Calculated properties

With PET-OMAD-S (machine-learned potential), we obtain for matlockite-type BaFI [No. 129] a modulus of rigidity (Hill average) of 12.96 GPa, a Young's modulus (Voigt–Reuss–Hill average) of 33.88 GPa, an elastic modulus C11 of 48.99 GPa, an elastic modulus C12 of 21.52 GPa, an elastic modulus C13 of 25.66 GPa and an elastic modulus C33 of 29.30 GPa. When it is measured, the C11 is 55.8 GPa (sound velocities) and the C33 is 31.9 GPa (sound velocities).
Calculations on intermetallic AgLi [No. 141] with PET-OMAD-S (machine-learned potential) yield a modulus of rigidity (Hill average) of 22.05 GPa, a Young's modulus (Voigt–Reuss–Hill average) of 57.88 GPa, an elastic modulus C11 of 61.25 GPa, an elastic modulus C12 of 40.09 GPa, an elastic modulus C13 of 48.36 GPa and an elastic modulus C33 of 74.66 GPa.
Calculations on wurtzite InSb (started as wurtzite) with PET-OMAD-S (machine-learned potential) yield a modulus of rigidity (Hill average) of 19.20 GPa, a Young's modulus (Voigt–Reuss–Hill average) of 50.46 GPa, a ΔE relative to the ZB phase of 4.25 meV atom⁻¹, a ν (Hill average) of 0.314, an estimated Vickers hardness (empirical correlation) of 2.899 GPa and an isotropic aggregate VP of 3.533 km/s. In experiments on InSb (F-43m), the Poisson's ratio is 0.298 (isotropic average of measured elastic constants) and the longitudinal speed of sound is 3.4 km/s. In experiments on InSb (sphalerite, F-43m), the Vickers hardness is 220 kgf/mm² (square pyramid, H50). In experiments on InSb (zincblende, F-43m), the shear modulus is 24.2 GPa (isotropic polycrystal average) and the Young's modulus is 61.9 GPa (isotropic polycrystal average).
With PBEsol+D3(BJ), we obtain for GaBP2 [P3m1] a modulus of rigidity (Hill average) of 78.69 GPa, a Young's modulus (Voigt–Reuss–Hill average) of 192.5 GPa, an elastic modulus C11 of 215.5 GPa, an elastic modulus C12 of 55.33 GPa, an elastic modulus C13 of 47.63 GPa and an elastic modulus C33 of 326.2 GPa.
With PBEsol, we obtain for ordered Al0.25In0.75N [No. 8] a modulus of rigidity (Hill average) of 64.27 GPa, a Young's modulus (Voigt–Reuss–Hill average) of 168.5 GPa, a Γ-point frequency of the computational cell's topmost phonon branch of 631.4 cm⁻¹, a formation energy referenced to the P63mc phases of InN and AlN of 61.63 meV atom⁻¹, a ν (Hill average) of 0.310 and an estimated Vickers hardness (empirical correlation) of 9.705 GPa.
Calculations on ZrScN2 (zirconium scandium nitride) [No. 123] with PET-OMAD-S (machine-learned potential) yield a modulus of rigidity (Hill average) of 168.0 GPa, a Young's modulus (Voigt–Reuss–Hill average) of 404.2 GPa, a Γ-point frequency of the computational cell's topmost phonon branch of 535.9 cm⁻¹, a formation energy referenced to the Fm-3m phases of ZrN and ScN of -44.19 meV atom⁻¹, a ν (Hill average) of 0.203 and an isotropic aggregate VP of 8.694 km/s.
With PET-OMAD-S (machine-learned potential), we obtain for Ca2AsBr [No. 166] a modulus of rigidity (Hill average) of 20.10 GPa, a Young's modulus (Voigt–Reuss–Hill average) of 49.68 GPa, an elastic modulus C11 of 66.16 GPa, an elastic modulus C12 of 18.17 GPa, an elastic modulus C13 of 16.85 GPa and an elastic modulus C33 of 48.76 GPa.
With PET-OMAD-S (machine-learned potential), we obtain for Heusler ZrCu2Al [Fm-3m] a modulus of rigidity (Hill average) of 38.74 GPa, a Young's modulus (Voigt–Reuss–Hill average) of 105.5 GPa, an elastic modulus C11 of 160.7 GPa, an elastic modulus C12 of 110.4 GPa, an elastic modulus C44 of 51.73 GPa and a ν (Hill average) of 0.362.
With PBEsol, we obtain for rock-salt ZnO [Fm-3m] a modulus of rigidity (Hill average) of 69.26 GPa, a Young's modulus (Voigt–Reuss–Hill average) of 185.0 GPa, an elastic modulus C11 of 257.5 GPa, an elastic modulus C12 of 151.9 GPa and an elastic modulus C44 of 83.08 GPa. Measurements on ZnO (P63mc) find a Young's modulus of 123 GPa. Measurements on ZnO (wurtzite, P63mc) find a shear modulus of 44 GPa (ceramic).
Calculations on Si4Ge3C [P-43m] with PET-OMAD-S (machine-learned potential) yield a modulus of rigidity (Hill average) of 49.52 GPa, a Young's modulus (Voigt–Reuss–Hill average) of 127.2 GPa, a Γ-point frequency of the computational cell's topmost phonon branch of 572.9 cm⁻¹, a formation energy referenced to the F-43m phases of SiC and SiGe of 223.2 meV atom⁻¹, a ν (Hill average) of 0.285 and an estimated Vickers hardness (empirical correlation) of 7.478 GPa.
Calculations on Hf2TaC2N [No. 164] with PET-OMAD-S (machine-learned potential) yield a modulus of rigidity (Hill average) of 171.9 GPa, a Young's modulus (Voigt–Reuss–Hill average) of 423.3 GPa, an elastic modulus C11 of 472.9 GPa, an elastic modulus C12 of 142.2 GPa, an elastic modulus C13 of 170.7 GPa and an elastic modulus C33 of 451.4 GPa.
Calculations on zinc-blende ZnSe [F-43m] (at 2 GPa) with PBEsol yield a modulus of rigidity (Hill average) of 28.61 GPa, a Young's modulus (Voigt–Reuss–Hill average) of 76.14 GPa, an elastic modulus C11 of 97.96 GPa, an elastic modulus C12 of 63.34 GPa and an elastic modulus C44 of 40.07 GPa. Experiment gives ZnSe (F-43m) at ambient pressure a shear modulus of 29.1 GPa. Experiment gives ZnSe (cubic, F-43m) at ambient pressure a C12 of 51.5 GPa. Experiment gives ZnSe (zinc blende, F-43m) at ambient pressure a C44 of 40.6 GPa. Experiment gives ZnSe (zincblende, F-43m) at ambient pressure a Young's modulus of 67 GPa and a C11 of 80.7 GPa (298 K).
With PET-OMat-S (machine-learned potential), we obtain for WNbCSi [No. 25] a modulus of rigidity (Hill average) of 93.55 GPa, a Young's modulus (Voigt–Reuss–Hill average) of 246.1 GPa, a ν (Hill average) of 0.315, an isotropic aggregate VP of 6.029 km/s, a transverse elastic wave velocity in the polycrystal of 3.133 km/s and a θD from the mean sound velocity of 435.2 K.
Calculations on Ag2CuIn [P-6m2] with PET-OMAD-S (machine-learned potential) yield a modulus of rigidity (Hill average) of 32.09 GPa, a Young's modulus (Voigt–Reuss–Hill average) of 86.49 GPa, an elastic modulus C11 of 129.8 GPa, an elastic modulus C12 of 82.86 GPa, an elastic modulus C13 of 70.76 GPa and an elastic modulus C33 of 142.9 GPa.
With PET-OMAD-S (machine-learned potential), we obtain for CsCl-type PdCa a modulus of rigidity (Hill average) of 18.71 GPa, a Young's modulus (Voigt–Reuss–Hill average) of 50.82 GPa, an elastic modulus C11 of 72.58 GPa, an elastic modulus C12 of 53.20 GPa, an elastic modulus C44 of 29.01 GPa and a ν (Hill average) of 0.358.
Calculations on Lu3InP (lutetium indium phosphide) [No. 221] with PET-OMAD-S (machine-learned potential) yield a modulus of rigidity (Hill average) of 37.14 GPa, a Young's modulus (Voigt–Reuss–Hill average) of 94.77 GPa, an elastic modulus C11 of 182.4 GPa, an elastic modulus C12 of 14.48 GPa, an elastic modulus C44 of 19.97 GPa and a ν (Hill average) of 0.276.